How well do first-principles methods describe Sm(HCO2)3 (R3m)?

Volume. Calculations give 9.74 Å³/atom with r²SCAN+rVV10 and 9.85 Å³/atom with r²SCAN. Experiment gives 9.81 Å³/atom (293 K, diffraction).

Lattice constant c. Calculations give 4.009 Å with GGA-PBEsol. Measurements give 4.006 Å (293 K, diffraction).

Lattice constant a. Calculations give 10.53 Å with GGA-PBEsol. Measurements give 10.503 Å (293 K, diffraction).